First-principles data

Crystal & Symmetry & Theory & Result & measured \\
\hline
beta-MoSi2 & No. 180 & HSE06 & computed smallest direct band-gap energy E_g,dir 1.11 eV & - \\
monoclinic CaSnGeO5 & No. 15 & HSE06 & computed smallest direct band-gap energy E_g,dir 4.54 eV; density ρ 5.01 g/cm3; energy above the lowest-energy combination of other phases -16 meV per atom & - \\
rhombohedral La2MgHfO6 & No. 148 & HSE06 & computed smallest direct band-gap energy E_g,dir 6.37 eV; density ρ 7.34 g/cm3; energy above the lowest-energy combination of other phases 36 meV per atom & - \\
tetragonal Hg5Ga2Se8 & No. 119 & HSE06 & computed smallest direct band-gap energy E_g,dir 0.93 eV & - \\
Cd2ZnSe3 & Imm2 & HSE06 & computed smallest direct band-gap energy E_g,dir 1.71 eV; computed band-gap energy (incl. SOC) 1.59 eV & Cd2ZnSe3 (alloy, P63mc): band gap 1.99 eV (295 K, photoluminescence) \\
rhombohedral PbTi(BO3)2 & No. 148 & HSE06 & computed smallest direct band-gap energy E_g,dir 4.16 eV; computed band-gap energy (incl. SOC) 3.97 eV; density ρ 5.40 g/cm3; energy above the lowest-energy combination of other phases 15 meV per atom & - \\
α-Zn2V2O7 & - & HSE06 & computed smallest direct band-gap energy E_g,dir 4.16 eV & - \\
Pb2Ti3O8 & C2/m & HSE06+D3 & computed smallest direct band-gap energy E_g,dir 3.03 eV; computed band-gap energy (incl. SOC) 2.73 eV; density ρ 6.55 g/cm3; energy above the lowest-energy combination of other phases 38 meV per atom & - \\
rhombohedral AlAsO3 & No. 148 & HSE06 & computed smallest direct band-gap energy E_g,dir 6.14 eV; computed band-gap energy (incl. SOC) 5.54 eV; density ρ 3.43 g/cm3; energy above the lowest-energy combination of other phases -6 meV per atom & - \\
rhombohedral MnAs2Se4 & No. 166 & HSE06 & computed smallest direct band-gap energy E_g,dir 1.28 eV & - \\
MgCdSe2 & P-4m2 & r2SCANh & computed smallest direct band-gap energy E_g,dir 2.59 eV; density ρ 4.46 g/cm3; energy above the lowest-energy combination of other phases 5 meV per atom & - \\
CaSi2O5 & P-1 & r2SCAN & computed smallest direct band-gap energy E_g,dir 6.09 eV & - \\